Simulation summary

Task: estimate the HSE06@PBE result for KBiO₂ (potassium bismuth oxide) (#166).
Answer: computed smallest direct gap 2.844 eV

Task: estimate the r²SCAN0 result for Pb₃Ti₂SnO₉ (lead titanium tin oxide) (#6) (ε_biax = +1.5% in the (001) plane).
Answer: computed smallest direct gap 4.501 eV

Q: What does PW91 give for PbZn₄S₅ (lead zinc sulfide) (#160)?
A: The volume is 22.9 Å³ per atom.

Q: What does DFT-PBEsol give for thortveitite-type indium pyrosilicate (uniaxial strain ε = -1.2% along [100])?
A: The lattice constant a is 6.554 Å, the lattice constant b is 8.691 Å, the lattice constant c is 4.751 Å, the density is 5.000 g/cm³, the mean distance to the nearest neighbour is 1.723 Å and the shortest distance from Si to its first shell of neighbours is 1.616 Å.
In the lab, In2Si2O7 (C2/m) shows a = 6.626, b = 8.604, c = 4.707 Å (single crystal, 300 K, single-crystal X-ray diffraction, on the paper's own axes). In the lab, unstrained In2Si2O7 (C2/m) shows a density of 5112 kg/m³.

Task: estimate the LAK result for ordered ScIn₀.₅Al₀.₅O₃ (#146).
Answer: computed band gap 4.64 eV

Task: estimate the BKS (force field) result for orthorhombic tridymite (silicon dioxide) (#20).
Answer: volume 14.8 Å³ per atom
In experiments on it, the volume is 15.08 Å³/atom (diffraction).

Q: What does HSE06@PBE give for C₂SiZr (#156)?
A: The computed smallest direct gap is 1.731 eV.

Task: estimate the DFT (LDA) result for In3I2Br (P-6m2).
Answer: formation energy -0.72 eV per atom

Q: What does EAM (force field) give for Ti2MoFe (P2/m) (remark: doubtful: it relaxed to a cell whose proportions differ from the given one's by over 8%)?
A: The lowest optical phonon at the zone centre (negative if imaginary) is 71.42 cm⁻¹.

Q: What does DFT-PBE give for NiAgCuAl (F-43m)?
A: The lattice constant a is 6.026 Å, the density is 7.804 g/cm³ and the mean distance to the nearest neighbour is 2.609 Å.

Q: What does DFT-PBE give for EuLiO₂ (europium lithium oxide) (#166)?
A: The formation energy is -2.45 eV per atom.

Q: What does HSE06@PBE give for hafnium germanate (HfGeO₄) (#65) (ε_biax = +1% in the (001) plane)?
A: The computed smallest direct gap is 3.515 eV.

Q: What does DFT-PBE give for ordered In₀.₂₅Sc₀.₅Al₀.₂₅N (#156)?
A: The bulk modulus is 144 GPa.

Task: estimate the CHGNet 0.3.0 (machine-learned potential) result for ordered Si₀.₅Ge₀.₂₅Sn₀.₂₅ (#160) (uniaxial strain ε = -1.5% along [112̄0]) (remark: doubtful: it relaxed to a cell whose proportions differ from the given one's by over 8%).
Answer: volume 24.5 Å³ per atom

Task: estimate the PET-MAD-S 1.6 (machine-learned potential) result for CN₃Ti₈ (#10) ([010] axis strained by +4.5%, remaining dimensions unchanged).
Answer: energy relative to the unstrained cell 28.28 meV/atom and uniaxial stress, positive in tension 15.35 GPa

Task: estimate the PW91 result for Au2PbSnO4 (P-3m1).
Answer: computed band gap 0.00 eV